Computed values

Formula & Symmetry & System & Theory & Remark & Result & expt. \\
\hline
Li₄Hf₂MoWO₁₂ & C2 & - & MACE-MPA-0 (machine-learned potential) & doubtful: the cell and its end members may not have kept one structure & ΔH_mix relative to Li₂HfMoO₆ (C2) and Li₂HfWO₆ (C2) -0.556 meV per atom & - \\
CoFe & R3̄m & neutral Fe_Co center, 32-atom cell & PBE & - & average DOS within approximately ±0.4 eV of the Fermi level 1.173 states/eV per atom; near-E_F spin polarization -44.76 %; net spin magnetic moment per cell 68.03 μB; largest single-site spin moment (m_max) 2.636 μB & - \\
GaAlO₃ & R32 & N_O center (site 1 of 2), 1 in 24 & PBEsol & - & net spin magnetic moment per cell 1 μB; largest single-site spin moment (m_max) 0.494 μB & - \\
orthorhombic PtSi & Pnma & (001) surface, 14.9 Å film & RPBE & - & average DOS within approximately ±0.2 eV of the Fermi level 0.354 states/eV per atom & - \\
GeSi₅N₈ & R3̄m & neutral V_N center (next to 4 Si), 28-atom cell & PBE & doubtful: the moment doesn't fit the electron count, so bands are partly filled on this k-mesh & net spin magnetic moment per cell 0.618 μB; largest single-site spin moment (m_max) 0.058 μB & - \\
theta-alumina & C2/m & - & r2SCAN & - & average volume per atom 9.4 Å3/atom & volume 9.37 Å³/atom (diffraction) \\
CdMgSSe & P3m1 & - & PBEsol & - & cell parameter a 4.173 angstrom; cell length c 6.737 angstrom; D_calc 4.050 g/cm3; average distance from each atom to its closest neighbor 2.497 angstrom; minimum nearest-neighbour distance 2.446 angstrom & - \\
ScAlB₁₀N₁₂ & Imm2 & - & PBE+D3(BJ) & - & effective mass of electrons 0.70 mₑ & - \\
hafnium disulfide & - & 2D form & r2SCAN+rVV10 & - & electron affinity 5.05 eV & - \\
Fe₃PtNi₂ & Cmmm & - & SevenNet-0 (machine-learned potential) & - & average volume per atom 12.0 Å3/atom & - \\
α-quartz germanium dioxide(0001) slab & P3₁21 & 9.5 Å film & PBE0@PBE & - & ionization potential 10.01 eV & - \\
WC-type NbN & P-6m2 & (11-20) surface, 8.8 Å film & r2SCAN & - & E_vac − E_F 4.15 eV & NbN (phase not stated): work function 3.92 eV \\
PtZnGa₈ & C222 & - & PET-MAD-S 1.6 (machine-learned potential) & - & lowest zone-center optical phonon frequency (negative if imaginary) 18.07 cm⁻¹ & - \\
cesium oxide(112̄0) slab & R3̄m & 6.4 Å film & PBE & - & surface energy per unit area 0.17 J/m2 & - \\
c-silicon & - & - & B3PW91 & - & calculated energy gap 1.72 eV & band gap 1.12 eV (adamantine, 300 K) \\
In₃PAsSb(112̄0) slab & P3m1 & 8.7 Å film & HSEsol & - & calculated E_g (direct) 1.507 eV & - \\
MgZnSSe & P3m1 & Te_Se center, 1 in 9 & r2SCAN & - & calculated widest band gap in the vicinity of the Fermi level 2.517 eV; calculated E_LUMO − E_HOMO 2.517 eV & - \\
Cd3HgZnTe5 & R3m & - & PBE & - & polycrystalline shear modulus in the Voigt-Reuss-Hill approximation 14.24 GPa; Young's modulus E in the Hill approximation 37.76 GPa; c11 57.63 GPa; c12 26.04 GPa; c13 23.35 GPa & - \\
ScAlO3 & R3c & Ga substituting for Al, 1 in 8 & LDA & - & calculated widest band gap in the vicinity of the Fermi level 4.588 eV; calculated E_LUMO − E_HOMO 4.588 eV & - \\
NiCu₂Al₃ & P2/m & neutral Cu_Ni center, 24-atom cell, from the pure elements & r2SCAN & doubtful: it includes the strain energy of another functional's geometry & E_form 1.10 eV & - \\
Ga₄AsP₃ & P4̄3m & neutral Oᵢ center, 32-atom cell, from the pure elements & PBE & - & E_form -1.28 eV & - \\
PdNiSi2 & P21/m & - & PBEsol & - & average volume per atom 13.2 Å3/atom & - \\
PbMgO₂ & P4/nmm & - & PBE+D3 & - & average volume per atom 14.7 Å3/atom & - \\
Mg2ZnO3 & P-3m1 & (11-20) surface, 9.0 Å film & PBE+D3 & - & ionization potential 4.69 eV & - \\